Simulation summary

According to DFT (LDA), the YAlO3 (11-20) surface [No. 156] (8.3 Å film) has an ionization energy of 4.54 eV. At the optB88-vdW level, the D022 niobium trialuminide (100) surface [No. 139] (3.8 Å film) (remark: doubtful: it includes the strain energy of another functional's geometry) shows a specific surface energy of 2.06 J m-2. According to DFT (r2SCAN), a neutral Se vacancy defect (Vac_{Se}) (site 1 of 2) in Zn3S2Se [No. 156] (36-atom cell, from the pure elements) has a defect formation enthalpy ΔH_f of 3.63 eV. At the DFT-PBE level, a neutral Te vacancy defect (Vac_{Te}) (site 2 of 8) in Sb6SeTe8 [No. 1] (30-atom cell) shows a mean outward relaxation of the nearest neighbours around the defect of -0.113 Å and a largest displacement magnitude among host-lattice atoms of 0.751 Å. At the DFT (LDA) level, the ordered Ga0.25Al0.75As (11-20) surface [No. 160] (10.0 Å film) shows a specific surface energy of 0.88 J m-2. At the DFT-PBEsol level, Pb substituting for Sb (Pb_{Sb}) (5-fold site) in Pd2LaSb2 [No. 129] (12.5% Pb) shows an average DOS within approximately ±0.4 eV of the Fermi level of 0.416 states/eV per atom. At the DFT-PBEsol level, Bi substituting for Zn (Bi_{Zn}) (6-fold site) in Sn3Zn2O8 [No. 186] (1 in 4) shows a length of lattice vector a of 6.330 Å, a lattice parameter c of 10.18 Å, an average bond length at the dopant site (6 nearest neighbors) of 2.413 Å and a volumetric strain based on volume per atom of 11.59 %. According to DFT (r2SCAN), the L12 Ni3Cu (111) surface (8.1 Å film) (remark: doubtful) has an electron work function of 4.99 eV. At the DFT-PBEsol level, a (100) slab of OsS2 (osmium disulfide) [No. 58] (13.5 Å film) shows a specific surface energy of 2.35 J m-2. At the DFT-PBE level, GeSi2N4 [No. 9] shows a mean Ge–neighbor distance (4 nearest neighbors) of 1.848 Å. At the DFT-PBE level, BaLaGaO4 [P212121] shows a formation energy of -2.72 eV/atom. At the PBE+D3(BJ) level, a free-standing 2D crystal of GaTlSeTe [No. 160] (2 layers) shows an electron work function of 4.50 eV. According to PBE+D3, a neutral Al vacancy defect (Vac_{Al}) (site 1 of 2) in Al2SrBaAs2 [No. 6] (24-atom cell, from the pure elements) (remark: doubtful) has a defect formation enthalpy ΔH_f of 0.06 eV. At the r2SCAN+rVV10 level, a free-standing 2D crystal of CdCl2-type cobalt chloride [No. 166] (2 layers) shows a cleavage energy of 0.23 J m-2. At the PET-OMAD-S (machine-learned potential) level, LaSbTe [No. 129] shows a formation energy of -1.14 eV/atom. According to DFT-PBE, Ni3Zn2Al [P4/mmm] has a formation energy of -0.37 eV/atom. At the DFT-PBEsol level, Zr substituting for Ta (Zr_{Ta}) in AlB2-type tantalum diboride [No. 191] (under +0.75% of biaxial strain in the (0001) plane, 1 in 8) shows an average DOS within approximately ±0.4 eV of the Fermi level of 0.311 states/eV per atom. In the lab, Al0.25Ga0.75N (alloy) shows an optical gap of 4.2 eV (film, nanostructure, 10 K, approximate absorption edge, waveguide layer in GaN quantum dot heterostructure, photoluminescence excitation). At the DFT-PBEsol level, B substituting for Al in AlGa3N4 [P-43m] (1 in 4) shows a computed width of the largest electronic gap close to E_F of 2.370 eV and a computed E_gap (HOMO-LUMO) of 2.370 eV. As measured, bulk Cd0.8Hg0.2Te (alloy, F-43m) has a band gap of 1.05 eV (300 K, optical transmission). At the RPBE level, the ordered Cd0.8Hg0.2Te (100) surface [No. 82] (5.1 Å film) shows a computed E_g^dir of 1.934 eV. At the BLYP level, Zn substituting for Bi (Zn_{Bi}) in NaBiF4 (sodium bismuth fluoride) [No. 166] (1 in 4) shows a net spin magnetic moment per cell of 1 μB and a maximum local spin moment of 0.073 μB. At the DFT-PBEsol level, the GaInNAs (11-20) surface [No. 156] (7.5 Å film) shows a mean nearest-neighbour (NN) spacing of 2.072 Å, a slab thickness d between the centres of the outermost atoms of 6.782 Å and a minimum nearest-neighbour distance of 1.838 Å. At the DFT-PBEsol level, Se substituting for S (Se_{S}) (next to 1 Nb and 2 Ta) in a sheet of ordered Ta0.75Nb0.25S2 (1 in 24) (remark: doubtful) shows an average DOS within approximately ±0.4 eV of the Fermi level of 0.597 states/eV per atom. According to PBE+D3(BJ), a free-standing 2D crystal of Sn3S2Se4 [No. 8] (1 layer) (remark: doubtful) has an E_vac − E_CBM of 5.11 eV. According to DFT (r2SCAN), ordered GaP0.5Sb0.5 [No. 156] has a length of lattice vector a of 4.081 Å, a lattice parameter c of 6.764 Å, a crystallographic density D_x of 4.974 g/cm^3, a mean nearest-neighbour (NN) spacing of 2.442 Å and a minimum nearest-neighbour distance of 2.368 Å.